rock-salt thallium iodide, (110)-oriented surface, film 10.1 angstroms in thickness | PBE0@PBE | electron affinity (EA) 2.30 eV [lab value: TlI (Cmcm): electron affinity = 3 eV (p-type)]
Bi2Sb2SeSTe4, sheet | RPBE+D3 (remark: doubtful) | electron affinity (EA) 4.82 eV
MoSTe, P_S in a sheet, 14.3% P substitution | PBEsol (remark: doubtful) | electron affinity (EA) 4.29 eV
HfZrSe4 (space group I-4m2), (100)-oriented surface, film 10.5 angstroms in thickness | HSE06 | electron affinity (EA) 5.06 eV
cubic boron phosphide, (110)-oriented surface, film 9.5 angstroms in thickness | LDA | electron affinity (EA) 5.38 eV
zinc germanium arsenide, (110) film, ~8 Å thick, outermost As replaced by P | LDA | electron affinity (EA) 4.85 eV
HfTiO4 (space group Pc), (010) surface, 5.0 Å film | vdW-DF-cx | electron affinity (EA) 4.49 eV
3R-MoTe2 (space group R3m), sheet, 3 layers | rVV10 (remark: doubtful) | electron affinity (EA) 4.13 eV [lab value: MoTe2 (P63/mmc): electron affinity = 4.14 eV (film, 5.6 nm, UPS valence edge combined with the Tauc gap)]
zinc-blende cadmium telluride (space group F-43m), (110)-oriented surface, film 9.3 angstroms in thickness | vdW-DF-C09 | electron affinity (EA) 3.71 eV [lab value: CdTe (F-43m): electron affinity = 4.4 eV (approximate value)]
α-quartz germanium dioxide (space group P3221), (0001)-oriented surface, film 7.6 angstroms in thickness | PBE0@PBE | electron affinity (EA) 4.82 eV
antifluorite sodium sulfide, (110)-oriented surface, film 13.9 angstroms in thickness | HSE06@PBE | electron affinity (EA) 2.16 eV
In4N3Cl3 (space group Cm), (010)-oriented surface, film 7.6 angstroms in thickness | PBEsol | electron affinity (EA) 5.29 eV
GaAlB2N4 (space group P3m1), (11-20)-oriented surface, film 5.8 angstroms in thickness | PBE | electron affinity (EA) 3.07 eV
m-hafnium oxide, (001)-oriented surface, film 10.3 angstroms in thickness | BLYP | electron affinity (EA) 3.08 eV [lab value: HfO2 (phase not stated): electron affinity = 2.5 eV]
Cd2SeTe (space group P3m1), (11-20)-oriented surface, film 13.3 angstroms in thickness | HSE06@PBE | electron affinity (EA) 4.02 eV
fluorite ceria, (111)-oriented surface, film 6.2 angstroms in thickness | PBEsol | electron affinity (EA) 4.37 eV [lab value: CeO2 (Fm-3m): electron affinity = 4 eV (from conduction band minimum versus vacuum)]
Hg2SSe (space group P3m1), (11-20)-oriented surface, film 8.5 angstroms in thickness | PBE | electron affinity (EA) 4.59 eV
TiO2-II (space group Pbcn), (001) surface, 4.9 Å film | LDA | electron affinity (EA) 4.83 eV [lab value: TiO2 (rutile, P42/mnm): electron affinity = 4 eV]
R8 germanium, (11-20)-oriented surface, 12.5 Å film with H-terminated surfaces | LDA | electron affinity (EA) 4.29 eV
rock-salt lead selenide, (110)-oriented surface, film 17.5 angstroms in thickness | PBEsol | electron affinity (EA) 4.06 eV [lab value: PbSe (Fm-3m): electron affinity = 4.2 eV]
Pb5S4Se (space group Immm), (100)-oriented surface, film 8.6 angstroms in thickness | AM05 | electron affinity (EA) 3.36 eV
Bi2BrI5, sheet | PBE+D3(BJ) (remark: doubtful) | electron affinity (EA) 3.93 eV
WS2, sheet | HSE06@PBE | electron affinity (EA) 3.52 eV
CuBiSCl2 (space group Cmcm), (100)-oriented surface, film 6.0 angstroms in thickness | PBE | electron affinity (EA) 4.51 eV
trigonal lithium niobate, (11-20)-oriented surface, film 5.1 angstroms in thickness | PBEsol | electron affinity (EA) 2.80 eV [lab value: LiNbO3 (R3c): electron affinity = 1.5 eV]
Cd3SSe2 (space group Imm2), (100) surface, 8.6 Å film | r2SCAN | electron affinity (EA) 4.20 eV
SnGe3 (space group R3m), (11-20)-oriented surface, 6.3 Å film with H-terminated surfaces | PBE | electron affinity (EA) 3.58 eV
α-cristobalite SiO2 (space group P41212), (001) surface, 12.4 Å film | HSE06 | electron affinity (EA) 3.94 eV [lab value: SiO2 (phase not stated): electron affinity = 0.9 eV]
Bi2ScSbSe2Te4, neutral V_Te (next to 1 Sb and 2 Sc) in a sheet, 20 atoms/cell | HSE06 | electron affinity (EA) 4.45 eV
β-silicon nitride (space group P63/m), (0001)-oriented surface, film 7.3 angstroms in thickness | r2SCAN | electron affinity (EA) 3.58 eV [lab value: Si3N4 (amorphous): electron affinity = 2.1 eV]
In2AlAs2Sb (space group P3m1), (11-20)-oriented surface, film 8.7 angstroms in thickness | PBE+D3(BJ) | electron affinity (EA) 3.92 eV
PbTiBr6 (space group R3), sheet, 1L | PBEsol | electron affinity (EA) 5.31 eV